Computed values

RbAlPBr [Cc], +1.5% biaxial strain in the (100) plane / DFT (r2SCAN) / computed VBM–CBM gap: 2.5 eV
wurtzite aluminum antimonide / GW (G₀W₀@PBE) / computed minimum direct band gap: 1.519 eV; vs observed: AlSb (F-43m): smallest direct gap 2.3 eV
InGaS₃ [R3c] / PBE0 / computed minimum direct band gap: 2.127 eV; vs observed: InGaS3 (P61): band gap 2.73 eV (imaging spectroscopic ellipsometry)
CoNiAl₂ [Pm], -1.6% biaxial strain in the (001) plane / DFT-PBEsol / mean atomic volume: 12 Å3/atom
indium sulfide (In₂S₃) [R3̄m] / r2SCAN+D3(BJ) / computed VBM–CBM gap: 1.0 eV; vs observed: In2S3 (β, I41/amd): band gap 2.0 eV (direct)
ferroelectric orthorhombic hafnium oxide, +1.5% biaxial strain in the (001) plane / CHGNet 0.3.0 (machine-learned potential) / ΔE vs. the undeformed cell: 4.632 meV/atom / average in-plane stress (σ_xx + σ_yy)/2 (tensile > 0): 4.162 GPa
Pt₂Ni₅ [R3̄m], spins alternating (11-20) planes / DFT-PBEsol / mean atomic volume: 12 Å3/atom
Hf₂PbSiO₈ [I4̄m2] / mBJ / computed VBM–CBM gap: 3.1 eV
Ge5Si3 [P3m1], -1.2% uniaxial strain along [0001] / DFT-PBEsol / min. optical phonon freq. at Γ (imag. as negative): 49.05 cm-1
PbSnI₆ [R3], -0.8% uniaxial strain along [11-20] / rev-vdW-DF2 / mean atomic volume: 41 Å3/atom
TiCoNi₂Al₂ [Amm2], at 12 GPa / DFT (r2SCAN) / lattice constant a: 3.992 Å / b-axis lattice constant: 3.982 Å / cell parameter along the c axis: 8.752 Å / ρ_calc: 6.639 g/cm³ / nearest-neighbor distance averaged over all atoms: 2.378 Å / smallest first-neighbour distance of nickel: 2.353 Å
Ca4HfO6 [R-3c] / DFT-PBE / direction-averaged hole mass m_h (harmonic mean): 1.832 m_e
KInTe₂ [I4/mcm] / DFT-PBEsol / computed VBM–CBM gap: 0.9 eV
HfZrN₂ [P4/nmm] / DFT (r2SCAN) / mean atomic volume: 12 Å3/atom
ScPb2TaO6 [Amm2] / hybrid DFT (HSE06) / computed VBM–CBM gap: 3.9 eV
B2 NiAl [Pm-3m] / DFT-PBE / D(E) averaged from about 0.2 eV below to about 0.2 eV above E_F: 0.423 states/eV per atom / avg. Fermi velocity v_F: 6.947 10⁵ m/s / Drude plasma energy ħω_p averaged over directions: 7.144 eV / orientationally averaged ρλ figure of merit: 7.376 10⁻¹⁶ Ω m²
Pt3Ni3Al2 [Pmmm], +0.8% biaxial strain in the (001) plane / DFT-PBE / maximum distance from Al to its first-shell neighbors: 2.767 Å / out-of-plane strain ε_⊥ for the (001) orientation: -0.943 %
cubic rhenium trioxide / DFT-PBE / mean atomic volume: 14 Å3/atom; vs observed: volume 13.02 Å³/atom (diffraction)
zinc-blende AlP [F-43m] / DFT (r2SCAN) / lattice constant a: 5.472 Å / ρ_calc: 2.349 g/cm³ / nearest-neighbor distance averaged over all atoms: 2.370 Å; vs observed: a = 5.467 Å, density 2.4 g/cm³ (cubic, 300 K)
BiSbSe₂Br₂ [P2₁/m] / GW (G₀W₀@PBE) / computed VBM–CBM gap: 1.9 eV
LaLuTa₂O₈ [P2], on the lattice of YLuTa2O8 / DFT-PBE (remark: doubtful) / direction-averaged hole mass m_h (harmonic mean): 2.250 m_e
GdLaO₃ [P3m1] / DFT-PBEsol / mean atomic volume: 15 Å3/atom
YCo₃ [R3̄m] / DFT-PBEsol / computed VBM–CBM gap: 0.0 eV
MnNiP₂ [P3̄m1] / SevenNet-l3i5 (machine-learned potential) (remark: without LO-TO splitting) / maximum zone-center phonon frequency (no LO-TO splitting): 285 cm-1
Sc₂InN₃ [C2/m], C2/m order with 44% unlike pairs / PET-OMat-S+D3(BJ) (machine-learned potential) / mean atomic volume: 12 Å3/atom
In₂GaPAs₂ [Imm2] / PET-OMat-S (machine-learned potential) / min. optical phonon freq. at Γ (imag. as negative): 52.44 cm-1
InGaO₃ [Cm], +2% uniaxial strain along [001] / DFT-PBEsol / lattice constant a: 12.02 Å / b-axis lattice constant: 3.170 Å / cell parameter along the c axis: 6.536 Å / ρ_calc: 6.466 g/cm³ / nearest-neighbor distance averaged over all atoms: 1.958 Å / smallest first-neighbour distance of gallium: 1.869 Å
TaWTiN3 [P-6] / MACE-MPA-0 (machine-learned potential) (remark: without LO-TO splitting) / maximum zone-center phonon frequency (no LO-TO splitting): 573 cm-1
Ba₂ZrTiO₆ [Fm3̄m] / rigid-ion Morse (force field) / mean atomic volume: 14 Å3/atom
Hf₃ZrO₈ [Amm2], +1.6% uniaxial strain along [100], other dimensions held / DFT-PBEsol / ΔE vs. the undeformed cell: 3.135 meV/atom / longitudinal stress in uniaxial tension (+) or compression (−): 5.985 GPa
SrAl₂SnO₆ [R32] / SCAN (remark: doubtful: it includes the strain energy of another functional's geometry) / formation energy per atom: -2.8 eV/atom
Cs₂Pb₂Cl₃Br₃ [P4mm] / PET-MAD-S 1.6 (machine-learned potential) / formation energy per atom: -1.7 eV/atom